First-principles data

At the DFT-r2SCAN level, CuAu3 in Pmmn shows a volume of 16.2 Å³ per atom. Experiment gives CuAu3 (Pm-3m) a volume of 15.58 Å³/atom (diffraction). According to DFT-PBEsol, orthorhombic Pt2Mg5Pr in Immm has a volume of 21.2 Å³ per atom. At the r2SCAN+U level, monoclinic FeCo2Sb3O12 in P2_1/c shows a volume of 10.9 Å³ per atom. At the HSEsol level, cubic HfTl2Cl6 in Fm-3m shows a volume of 27.3 Å³ per atom. At the DFT-PBE level, cubic Sn7Os3 in Im-3m shows a volume of 21.5 Å³ per atom. At the r2SCAN+rVV10 level, UPd2Ge2 in I4/mmm shows a volume of 18.2 Å³ per atom. At the r2SCAN+rVV10 level, orthorhombic ReSnCl8 in Immm shows a volume of 25.0 Å³ per atom. According to DFT-PBE, hexagonal Ti5Si3C in P6_3/mcm has a volume of 13.9 Å³ per atom. According to DFT-PBE, monoclinic CrLiF4 in P2_1/c has a volume of 11.1 Å³ per atom. According to DFT-r2SCAN, zincochromite (Cr2ZnO4) has a volume of 10.3 Å³ per atom. Experimentally, Cr2ZnO4 (Fd-3m) has a volume of 10.32 Å³/atom (298 K, diffraction). At the DFT-r2SCAN level, Cr5Ga3 in I4/mcm shows a volume of 14.6 Å³ per atom. At the r2SCAN+rVV10 level, hexagonal MgNaP in P-62m shows a volume of 19.6 Å³ per atom. At the DFT-r2SCAN level, La2Pd3Cu14 in R-3m shows a volume of 14.8 Å³ per atom. At the r2SCAN+rVV10 level, hexagonal PtLaTe in P6_3/mmc shows a volume of 25.3 Å³ per atom. According to r2SCAN+rVV10, orthorhombic TaICl3 in Immm has a volume of 28.0 Å³ per atom. According to DFT-r2SCAN, RbLiCrO4 in P31c has a volume of 16.4 Å³ per atom. As measured, RbLiCrO4 (P63) has a volume of 16.92 Å³/atom (diffraction). At the DFT-HSE06 level, KHAs2O6 in C2 shows a volume of 16.4 Å³ per atom. As measured, KHAs2O6 (P21/c) has a volume of 13.29 Å³/atom (293 K, diffraction). According to PBE+U, tetragonal MnTeO4 in I4_1md has a volume of 12.3 Å³ per atom. At the DFT-PBEsol level, triclinic K2S2O7 in P1 shows a volume of 16.6 Å³ per atom. Experimentally, K2S2O7 (C2/c) has a volume of 14.95 Å³/atom (diffraction). At the DFT-r2SCAN level, orthorhombic BeFe2Ge2 in Pnma shows a volume of 12.4 Å³ per atom. According to DFT-r2SCAN, Mo3Te3I in R-3 has a volume of 27.2 Å³ per atom. At the DFT-r2SCAN level, trigonal BeLi4TeBr4 in P3m1 shows a volume of 21.4 Å³ per atom. According to DFT-r2SCAN, ScNiAl2 in Cmcm has a volume of 15.8 Å³ per atom. According to DFT-r2SCAN, Ca10O(PO4)6 in P-6 has a volume of 12.9 Å³ per atom. At the r2SCAN+U+rVV10 level, LiFeRuI6 in P312 shows a volume of 31.2 Å³ per atom. At the DFT-r2SCAN level, gamma''-Ni3Nb in I4/mmm (spin-paired calculation) shows a volume of 12.1 Å³ per atom. Experiment gives Ni3Nb (I4/mmm) a volume of 12.14 Å³/atom (diffraction). According to r2SCAN+U, triclinic Mn2Na3O5 in P-1 has a volume of 10.7 Å³ per atom. According to DFT-r2SCAN, LiAgF4 in P21/c has a volume of 12.4 Å³ per atom. At the DFT-HSE06 level, rhombohedral NaPS3 in R-3 shows a volume of 19.3 Å³ per atom. According to DFT-HSE06, trigonal AuNa3F4 in P-3m1 has a volume of 14.1 Å³ per atom. At the HSEsol level, tetragonal IrAgRb2Br6 in I4/m shows a volume of 28.9 Å³ per atom. According to DFT-r2SCAN, tetragonal Ni2Lu5Sb in I4/mcm has a volume of 22.4 Å³ per atom.